Compound  Symmetry  System  experiment  Functional  Computed smallest direct gap [eV]
O6 P1 Sb1 Sr1  P312  -  -  LAK  4.489
MgTe  F-43m  on the lattice of MnTe  unstrained MgTe (F-43m): band gap 3.5 eV (quoted in the Experimental column of Table 1)  optB88-vdW+SOC  2.326
ordered Sn0.125Ge0.25Si0.625  R3m  -  -  hybrid DFT (HSE06)  0.897
Li2 Si1 Sr1 Te4  I222  -  -  TASK  1.662
C4 Ca1 N4 S4 Sn1  C2  -  -  DSH  4.696
Ga1 O4 Sb1  F-43m  -  -  TM  2.039
ordered Cd0.2Zn0.8S0.2Te0.8  I-4  with the lattice vectors of MgZn4STe4  -  HISS  2.513
ordered Sr2Cd0.5Hg0.5As2  Cm  +1% biaxial strain in (001), no Poisson relaxation  -  DFT (r2SCAN)  0.562